[r2SCAN] rock-salt TaC (space group Fm-3m), +3% uniaxial strain along [111]: mean density of states in a window of roughly ±0.2 eV centred on E_F = 0.305 states/eV per atom, Fermi velocity averaged over the Fermi surface = 9.773 10⁵ m/s, uniaxial stress (+ tensile, − compressive) = 13.59 GPa
[r2SCAN] NaCO3 (space group R-3c, No. 167): reflectivity at 589 nm = 24.32 %, refractive index at 589 nm = 1.714, Im(ñ) at 589 nm = 1.301, refractive index at 193 nm = 1.399, Im(ñ) at 193 nm = 0.000 [lab value: NaCO3 (phase not stated): refractive index = 1.41 (single crystal, least principal value, immersion)]
[r2SCAN+rVV10] A15 V3Ge, +2.4% uniaxial deformation along [110]: volume per atom = 13 Å³/atom [lab value: unstrained V3Ge (Pm-3n): volume = 13.65 Å³/atom (diffraction)]
[r2SCAN] In4AlN2As3 (space group R3m, No. 160) (remark: without LO-TO splitting): ω_max(Γ) = 694 cm^-1
[PBEsol+SOC] PdFeOTe (space group P4/nmm, No. 129): mean density of states in a window of roughly ±0.2 eV centred on E_F = 0.800 states/eV per atom, maximum local spin moment = 2.819 Bohr magnetons, largest absolute orbital contribution to an atom's magnetic moment = 0.032 Bohr magnetons
[WC] BaAlGaTe4 (space group P-42m): calculated smallest direct gap = 1.171 eV
[HISS] Co2Al2Si (space group P-3m1, No. 164): elastic modulus C33 = 334.8 GPa, elastic modulus C44 = 126.9 GPa, Voigt-Reuss-Hill Poisson ratio ν_VRH = 0.255, aggregate compressional wave velocity V_P = 7.944 km/s, transverse elastic wave velocity in the polycrystal = 4.556 km/s, θ_D from elastic constants = 653.3 K
[HSE06] Ca3SeTe2 (space group Immm): calculated smallest direct gap = 2.979 eV